Calculated properties

- cubic rhenium trioxide in No. 221, Nb(Re) defect, 1 in every 8 substituted: vdW-DF-C09 (remark: doubtful: it includes the strain energy of another functional's geometry) substitution energy -2.9 eV
- Sr3Hg2 in P4/mbm, (100) surface, 13.7 Å film: DFT (PBE) surface energy 0.5 J/m²
- tetragonal LaTeF in No. 129, (100) slab, slab thickness = 8.5 Å: SevenNet-0+D3(BJ) (machine-learned potential) surface energy 0.8 J/m²
- monoclinic ordered Sn0.5Ge0.5Bi2Te4 in No. 12, sheet, 2-layer slab: r²SCAN+rVV10 cleavage energy 0.3 J/m²
- PdAu in R-3m, neutral Pd-on-Au antisite, 32-atom cell, Pd-rich: PET-OMAD-S (machine-learned potential) formation energy -0.1 eV
- L12 AuCu3 in Pm-3m: revPBE density of states within about 0.2 eV of the Fermi level 0.299 states/eV per atom
- orthorhombic ordered SnS0.5Se0.5 in No. 38, sheet, 3-layer slab: r²SCAN+rVV10 (remark: doubtful) electron affinity 3.7 eV
- hexagonal CaKCO3F in No. 187, (11-20) slab, slab thickness = 7.7 Å: PET-OMAD-S+D3(BJ) (machine-learned potential) surface energy 0.7 J/m²
- beta-nickel monoaluminide: DFT (PBEsol) volume 12 Å³ per atom [experiment: volume 11.96 Å³/atom (diffraction)]
- rhombohedral ordered Sc0.5Al0.5N in No. 166: DFT (PBE) calculated smallest direct gap 2.573 eV
- 3R-MoS2 in R3m: GFN1-xTB (tight binding) (remark: doubtful: it relaxed to a cell whose proportions differ from the given one's by over 8%) elastic constant C44 9.08 GPa [experiment: C44 16.9 GPa (3-layer polytype, Raman interlayer shear modes)]
- orthorhombic AlCuNi in No. 44, (010) slab, slab thickness = 8.3 Å: DFT (PBE) mean distance to the nearest neighbour 2.462 Å, distance between the film's outermost nuclei 6.729 Å, shortest distance between two atoms 2.433 Å
- 3R-tungsten disulphide in No. 160, sheet, 4-layer slab: PBE+D3(BJ) hole mass (harmonic mean over directions) 0.643 m_e
- monoclinic VBrCl in No. 8: PBE+D3(BJ) lattice constant a 6.046 Å, lattice constant b 3.676 Å, lattice constant c 6.009 Å
- orthorhombic Pt4Ru in No. 71, (001) slab, slab thickness = 20.7 Å: DFT (PBEsol) work function 5.1 eV
- indium(III) phosphide, (110) slab, slab thickness = 6.3 Å: DFT (PBEsol) electron affinity 4.7 eV [experiment: electron affinity 4.38 eV (single crystal, (110) face, photoelectric threshold minus gap)]
- rhombohedral LuAP in No. 155: DFT (PBEsol) (remark: doubtful: it includes the strain energy of another functional's geometry) formation energy -3.2 eV per atom
- monoclinic TiGeSi in No. 15, (001) slab, slab thickness = 10.8 Å: DFT (PBEsol) mean distance to the nearest neighbour 2.552 Å, distance between the film's outermost nuclei 9.017 Å, shortest distance between two atoms 2.477 Å
- hexagonal SiSbAsO7 in No. 173: DFT (PBEsol) volume 14 Å³ per atom
- tetragonal ordered PbHf0.25Zr0.75O3 in No. 107: DFT (PBEsol) density 8.542 g/cm³, mean distance to the nearest neighbour 2.129 Å, lattice constant a 8.226 Å, lattice constant c 8.463 Å, mean distance from Hf to its 6 nearest neighbours 2.078 Å, mean distance from Zr to its 6 nearest neighbours 2.096 Å
- hexagonal TaTiSi2 in No. 187, (11-20) slab, slab thickness = 8.7 Å: DFT (PBE) density of states within about 0.2 eV of the Fermi level 0.644 states/eV per atom
- monoclinic ordered Cd0.75Zn0.25Cl2 in No. 12, sheet, 2-layer slab: MACE-MPA-0+D3(BJ) (machine-learned potential) cleavage energy 0.2 J/m²
- tetragonal Hf2LaKO6 in No. 121, V(O) (q = 0) defect (4-fold site), relative to the pure elements, supercell of 40 atoms: DFT-LDA (remark: doubtful: it includes the strain energy of another functional's geometry) formation energy 7.1 eV
- tetragonal ordered In0.5Ga0.5N in No. 122, Pb(Ga) defect, 1 in every 8 substituted: DFT (PBEsol) calculated gap between filled and empty levels 0.000 eV
- W3MoSSe7 in P3m1, neutral W vacancy (site 3 of 3), 36-atom cell, from the pure elements: r²SCAN+rVV10 (remark: doubtful: it includes the strain energy of another functional's geometry) formation energy 5.3 eV
- hexagonal ordered AlSe0.5S0.5 in No. 187: PBE+D3(BJ) lattice constant a 3.637 Å, lattice constant c 15.99 Å
- monoclinic ordered Ga0.5Al0.5P0.75As0.25 in No. 8, (010) slab, slab thickness = 5.9 Å: DFT (PBE) electron affinity 4.5 eV
- rutile HfO2 in P42/mnm, (001) surface, 9.6 Å film: HSE06@PBE calculated band gap 5.6 eV [experiment: bulk HfO2 (monoclinic, P21/c): band gap 5.7 eV]
- monoclinic Bi4Sb2Te9 in No. 12, sheet, 1L nanosheet: r²SCAN+rVV10 (remark: doubtful: it includes the strain energy of another functional's geometry) formation energy -0.2 eV per atom
- ZnCo2S4 in I41/amd, Li substituting for Zn, 1 in 4: DFT (PBEsol) lattice constant a 6.710 Å, lattice constant c 9.492 Å, mean distance from the doped site to its 4 nearest neighbours 2.335 Å, change in volume per atom 0.114 %
- monoclinic Sn2Si4C5Ge in No. 8: PBE+D3(BJ) (remark: doubtful: it includes the strain energy of another functional's geometry) formation energy 0.3 eV per atom
- cadmium telluride, (110) slab, slab thickness = 11.7 Å: revPBE+D3(BJ) ionization potential 5.2 eV [experiment: ionisation energy 5.8 eV ((110) face)]